Relaxed structures from a DFT study of Ag on In's site in InSb (F-43m)

They can include metastable forms and reference structures, such as a clean host or a free molecule. Learned potentials proposed many of the starting structures, and made any amorphous part.

A periodic cell (AgIn26Sb27, charge -1, net moment 1 μB), relaxed in DD-RSH-CAM:
54
Lattice="9.7811 0 -9.7811 0 9.7811 -9.7811 9.7811 9.7811 0" pbc="T T T"
In 13 13.02 -19.5
In 16.324 16.328 -19.512
Sb 11.316 11.328 -18.025
Sb 17.983 17.961 -17.965
Sb 14.665 14.666 -17.934
In 6.551 9.782 -16.323
In 12.998 9.865 -16.341
In 9.839 13.018 -16.344
In 16.287 13.046 -16.283
In 19.525 16.324 -16.305
Sb 11.421 8.16 -14.692
Sb 8.159 11.429 -14.68
Sb 14.676 11.381 -14.667
Sb 11.41 14.661 -14.681
Sb 17.934 14.665 -14.659
Sb 14.671 17.938 -14.67
In 9.787 9.785 -13.053
In 13.059 13.044 -13.055
In 6.522 6.526 -13.036
In 13.045 6.556 -13.027
In 3.24 9.784 -13.008
In 16.358 9.868 -12.987
In 19.511 13.027 -12.996
In 9.839 16.324 -13.022
Sb 11.424 4.88 -11.415
Sb 8.157 8.156 -11.403
Sb 14.707 8.164 -11.409
Sb 4.882 11.429 -11.399
Sb 11.416 11.416 -11.411
Sb 8.158 14.695 -11.406
Sb 14.68 14.667 -11.407
Sb 11.378 17.96 -11.36
Sb 18.033 11.343 -11.31
In 9.783 6.502 -9.777
In 6.509 9.785 -9.77
In 13.059 9.785 -9.78
In 16.344 13.026 -9.831
In 9.787 13.059 -9.774
In 13.035 16.326 -9.81
Ag 9.782 19.512 -9.78
Sb 11.407 8.156 -8.153
Sb 14.688 11.426 -8.154
Sb 8.144 4.879 -8.138
Sb 4.87 8.16 -8.136
Sb 8.152 11.416 -8.143
Sb 11.419 14.69 -8.139
In 3.267 3.275 -6.512
In 13.043 6.522 -6.52
In 6.534 6.554 -6.513
In 9.782 9.785 -6.498
Sb 4.896 4.91 -4.882
Sb 8.155 8.16 -4.852
Sb 11.408 11.428 -4.87
In 6.53 3.28 -3.249

A periodic cell (AgIn26Sb27, charge -2), relaxed in DD-RSH-CAM:
54
Lattice="9.7811 0 -9.7811 0 9.7811 -9.7811 9.7811 9.7811 0" pbc="T T T"
In 12.999 13.002 -19.507
In 16.334 16.335 -19.486
Sb 11.314 11.336 -18.031
Sb 17.976 18.006 -17.973
Sb 14.663 14.656 -17.949
In 12.991 9.857 -16.352
In 9.833 12.999 -16.346
In 16.285 13.043 -16.285
In 13.042 16.279 -16.302
In 19.489 16.336 -16.327
In 16.315 19.51 -16.317
Sb 11.41 8.154 -14.703
Sb 8.139 11.422 -14.691
Sb 14.672 11.375 -14.673
Sb 11.396 14.652 -14.685
Sb 17.945 14.658 -14.662
Sb 14.67 17.917 -14.673
In 9.78 9.785 -13.064
In 13.059 13.042 -13.06
In 13.037 6.548 -13.033
In 16.352 9.853 -12.99
In 19.509 13.003 -13
In 6.536 13.057 -13.027
In 9.866 16.332 -13.01
In 16.302 16.284 -13.041
In 13.03 19.509 -13.023
Sb 11.419 4.875 -11.421
Sb 8.151 8.153 -11.409
Sb 14.704 8.152 -11.407
Sb 4.874 11.424 -11.42
Sb 11.412 11.413 -11.413
Sb 8.157 14.713 -11.408
Sb 14.677 14.659 -11.4
Sb 11.373 18.005 -11.364
Sb 18.021 11.346 -11.318
In 9.78 6.497 -9.78
In 6.499 9.786 -9.78
In 13.062 9.784 -9.779
In 16.337 13.005 -9.834
In 9.783 13.065 -9.778
In 13.017 16.335 -9.848
Ag 9.777 19.522 -9.785
Sb 11.409 8.15 -8.152
Sb 8.139 4.875 -8.143
Sb 4.861 8.153 -8.149
Sb 8.152 11.413 -8.148
Sb 14.686 11.422 -8.14
Sb 11.409 14.711 -8.15
In 6.53 6.548 -6.521
In 9.783 9.782 -6.495
In 13.031 13.055 -6.527
Sb 4.891 4.906 -4.888
Sb 8.157 8.15 -4.853
Sb 11.422 11.42 -4.869

A periodic cell (AgIn26Sb27, net moment 2 μB), relaxed in DD-RSH-CAM:
54
Lattice="9.7811 0 -9.7811 0 9.7811 -9.7811 9.7811 9.7811 0" pbc="T T T"
In 13.007 13.001 -19.523
Sb 11.337 11.3 -18.006
Sb 14.663 14.658 -17.938
Sb 17.938 17.977 -17.949
In 9.767 6.561 -16.306
In 13.02 9.845 -16.324
In 9.824 12.999 -16.338
In 16.302 13.047 -16.303
Sb 11.424 8.162 -14.677
Sb 8.152 11.424 -14.67
Sb 14.67 11.413 -14.672
Sb 11.404 14.658 -14.68
Sb 17.936 14.659 -14.665
Sb 14.671 17.907 -14.67
In 6.53 6.517 -13.03
In 13.037 6.53 -13.036
In 9.78 9.783 -13.048
In 16.313 9.829 -13.031
In 13.038 13.046 -13.042
In 19.547 13.011 -13.008
In 9.809 16.331 -13.035
Sb 11.418 4.869 -11.406
Sb 8.158 8.149 -11.404
Sb 14.676 8.155 -11.419
Sb 17.982 11.315 -11.361
Sb 4.895 11.423 -11.406
Sb 11.406 11.412 -11.409
Sb 8.156 14.699 -11.407
Sb 14.677 14.658 -11.407
Sb 11.395 17.978 -11.403
In 9.782 6.503 -9.78
In 3.255 6.561 -9.786
In 16.308 6.552 -9.76
In 6.518 9.783 -9.779
In 13.043 9.78 -9.784
In 16.333 13.01 -9.789
In 9.78 13.058 -9.781
Ag 9.772 19.509 -9.788
Sb 11.405 8.147 -8.155
Sb 8.155 11.412 -8.152
Sb 11.405 14.696 -8.154
Sb 8.157 4.869 -8.143
Sb 4.889 8.162 -8.135
Sb 14.662 11.416 -8.149
In 6.519 0.016 -6.512
In 3.258 3.289 -6.521
In 6.53 6.529 -6.522
In 13.036 6.513 -6.527
In 9.781 9.78 -6.513
Sb 4.893 4.901 -4.888
Sb 8.145 8.155 -4.881
Sb 11.414 11.418 -4.896
In 3.27 0.018 -3.259
In 6.529 3.286 -3.252
